DFT results

| formula | space group | case | functional | volume per atom [Å3/atom] | experiment |
|---|---|---|---|---|---|
| orthorhombic NiGe | Pnma | +1% uniaxial strain along [010] | DFT (PBE) | 13.8 | unstrained NiGe (Pnma): volume = 13.40 Å³/atom (diffraction) |